At the DFT-HSE06 level, a neutral Pt antisite on the Pd site in Pt2PdAl intermetallic in P4/mbm (32 atoms/cell) shows a DOS within ~0.4 eV of EF of 0.461 states/eV per atom.
At the DFT-PBEsol level, the (11-20) face of KCdSbCl6 in P312 (3.4 Å thick) shows a VBM depth below vacuum of 6.67 eV.
According to r2SCAN+rVV10, a Pd dopant on a Si site in chalcopyrite magnesium silicon phosphide (1-in-16 replacement) has a theoretical gap between the highest occupied and lowest unoccupied levels of 0.263 eV.
At the DFT (LDA) level, CsZnI3 (cesium zinc iodide) in C2/m shows an enthalpy of formation of -1.41 eV atom⁻¹.
At the r2SCAN+rVV10 level, Mg substituting for In (site 3 of 6) in In6AlAs4Sb3 in Cm (1 in 18) shows a substitution energy of -0.08 eV.
According to r2SCAN+SOC, the (10-11) face of Ru5Ni2 intermetallic in R-3m (11.4 Å thick) (remark: doubtful: it includes the strain energy of another functional's geometry) has an E_surf of 2.65 J/m².
At the DFT-PBEsol level, NbAuAl intermetallic in I4mm shows a lowest zone-center optical phonon frequency (negative if imaginary) of 114.6 cm^-1.
At the DFT-PBEsol level, a Bi dopant on a Te site in MnTe (manganese(II) telluride) in I-4m2 (1-in-16 replacement) shows a substitution energy of 2.02 eV.
At the DFT-HSE06 level, Ge5SeS5 in P1 shows a DOS within ~0.4 eV of EF of 0.278 states/eV per atom.
According to DFT-r2SCAN, a Cu dopant on a Mg site in MgZnSiO4 in Pmc2_1 (1-in-4 replacement) has a unit-cell parameter a of 2.774 Å, a b lattice parameter of 4.956 Å, a unit-cell edge length c of 9.157 Å, a mean dopant–neighbour distance over the 6 closest atoms of 2.105 Å and a relative variation of the volume per atom of -0.242 %.
At the DFT-HSE06 level, ordered CdSiP0.5As1.5 in C2 shows a direction-averaged hole mass mh (harmonic mean) of 0.209 m₀.
At the DFT-HSE06 level, the (0001) face of MgCrO3 (magnesium chromium oxide) in R-3 (9.1 Å thick) shows a largest atomic spin magnetic moment of 1.946 μB.
At the DFT-PBEsol level, a neutral native Hf interstitial in ordered La2Hf0.5Zr0.5O5 in Amm2 (48 atoms/cell) shows a theoretical maximum gap around the Fermi energy of 2.933 eV and a theoretical gap between the highest occupied and lowest unoccupied levels of 0.321 eV.
According to DFT-PBEsol, the (110) face of BaSrCdPBi in Cmc2_1 (13.3 Å thick) has an E_surf of 0.72 J/m².
At the DFT-r2SCAN level, AgNi2Cu2 intermetallic in Fmm2 shows a volume of 12.3 Å³ per atom.
At the vdW-DF2 level, a Bi dopant on a Sn site in Au2AgIn2Sn intermetallic in P-4m2 (1-in-4 replacement) (remark: doubtful: it includes the strain energy of another functional's geometry) shows a substitution energy of 0.17 eV.
According to DFT-PBEsol, Sr3Zn2Sn2 intermetallic in C2/m has a DOS within ~0.4 eV of EF of 0.509 states/eV per atom.
According to MACE-MPA-0 (machine-learned potential), Nb3WMo8 intermetallic in Immm has a B0 of 301 GPa.
At the r2SCAN+SOC level, HfIn2 intermetallic in I4_1/amd (remark: doubtful: it includes the strain energy of another functional's geometry) shows an enthalpy of formation of -0.23 eV atom⁻¹.
According to DFT-HSE06, Mg substituting for In in HfAu2In in Fm-3m (1 in 8) has a DOS within ~0.4 eV of EF of 0.226 states/eV per atom.
At the DFT (LDA) level, a neutral Sb vacancy in Na3Mn2SbO6 in C2/m (48 atoms/cell) shows a M_tot per cell of 1 μB and a largest atomic spin magnetic moment of 4.729 μB.
At the DFT-HSE06 level, a neutral native Ga interstitial in In5GaP3As3 in Pm (24 atoms/cell) shows a theoretical gap between the highest occupied and lowest unoccupied levels of 0.000 eV.
Experiment gives BaS2 (C2/c) a volume of 29.04 Å³/atom (diffraction). According to DFT-PBEsol, BaS2 in C2/c has a volume of 28.5 Å³ per atom.
At the r2SCAN+rVV10 level, the (100) face of CaPtGe (calcium platinum germanide) in Imm2 (6.5 Å thick) shows a DOS within ~0.2 eV of EF of 0.427 states/eV per atom.